* WAlO4 (C2/m), -1% biaxial strain in the (001) plane: DFT-r2SCAN calculated minimum vertical band gap 1.427 eV
* Sr$_{2}$AgO$_{2}$Cl (R$\bar{3}$m): WC calculated minimum vertical band gap 3.217 eV
* YSH (P6$_{3}$/mmc), constrained to the CeSH lattice: LDA+U+SOC calculated minimum vertical band gap 1.541 eV
* AlBP2 (R3m), at 6 GPa: DFT-HSE06 calculated minimum vertical band gap 2.554 eV
* 10H-SiC (P3m1), [0001] axis strained uniaxially by +0.5%: PBE0-1/3 calculated minimum vertical band gap 5.507 eV; vs experiment: unstrained SiC (cubic, F-43m): smallest direct gap = 6.0 eV (300 K)
* Cs$_{4}$SiGeS$_{6}$ (Cm), pressurized to 8 GPa: DD-r2SCANH calculated minimum vertical band gap 4.698 eV
* Zn$_{3}$InGaO$_{6}$ (R3m): HSEsol calculated minimum vertical band gap 2.696 eV
* ordered Ga$_{0.25}$Al$_{0.75}$Sb (P3m1): DFT-HSE06 calculated minimum vertical band gap 1.134 eV
* LiNbOsSi (F$\bar{4}$3m): DFT-HSE06 calculated minimum vertical band gap 2.164 eV
* gamma-InSe (R3m), -1.2% biaxial strain in the (0001) plane: HSE06+D3(BJ) calculated minimum vertical band gap 1.403 eV; vs experiment: unstrained InSe (rhombohedral, R3m): smallest direct gap = 1.35 eV
* C$_{2}$N$_{2}$ (Pbca), pressurized to 2 GPa: RS-DDH calculated minimum vertical band gap 7.632 eV
* CdSe (Fm$\bar{3}$m), +1% (001) biaxial strain: DFT-HSE06 (remark: doubtful) calculated minimum vertical band gap 1.677 eV; vs experiment: unstrained CdSe (α, P63mc): band gap = 1.74 eV (298 K)
* Zn2GaPN4 (I-4): DFT-HSE06 calculated minimum vertical band gap 4.461 eV, hole effective mass (harmonic mean over directions) 0.965 mₑ
* CuGaI$_{4}$ (I$\bar{4}$), constrained to the CuAlI$_{4}$ lattice: r2SCAN+D3(BJ) calculated minimum vertical band gap 2.074 eV
* WInAlO6 (P312, #149), ε_biax = +1% in the (10-10) plane: r2SCAN+D3(BJ) calculated minimum vertical band gap 2.906 eV
* MgV2O6 (C2/m), -3.6% uniaxial strain along [100]: DFT-HSE06 (remark: doubtful: a label or description may not fit the structure that was computed) calculated minimum vertical band gap 4.302 eV
* BaAl$_{2}$O$_{4}$ (Ama2): DFT-HSE06 calculated minimum vertical band gap 5.588 eV; vs experiment: BaAl2O4 (P63): optical gap = 6.5 eV (roughly, at 10 K, by ultraviolet excitation spectroscopy, on a powder)
* wurtzite AlN (P63mc), -3.6% biaxial strain in the (10-10) plane: TPSSh calculated minimum vertical band gap 5.294 eV; vs experiment: unstrained AlN (P63mc): band gap = 6.0 eV (direct)
* NaBiS$_{2}$ (R$\bar{3}$m): BEEF-vdW calculated minimum vertical band gap 1.701 eV; vs experiment: NaBiS2 (alloy, Fm-3m): band gap = 1.4 eV (nanostructure, optical absorption)
* B5PAsSb3 (R3m), +1.5% biaxial strain in the (10-10) plane: DFT-r2SCAN calculated minimum vertical band gap 1.018 eV
* LaLuO$_{3}$ (Pnma), [100] axis strained uniaxially by +1%: DFT-HSE06 calculated minimum vertical band gap 6.356 eV; vs experiment: LaLuO3 (Pnma): optical gap = 5.6 eV (at an unstated temperature, on a single crystal)
* InN, [1$\bar{1}$00] axis strained uniaxially by -1.5%: DFT-HSE06 calculated minimum vertical band gap 0.656 eV; vs experiment: unstrained InN (P63mc): band gap = 0.7 eV (photoluminescence)
* rock-salt PbSe (Fm$\bar{3}$m): LDA+SOC (remark: doubtful: the gap is so narrow that the bands may be crossed or inverted) calculated minimum vertical band gap 0.031 eV; vs experiment: smallest direct gap = 0.29 eV (rocksalt, 300 K)
* CsLuSe$_{2}$ (P6$_{3}$/mmc): B3PW91 calculated minimum vertical band gap 3.734 eV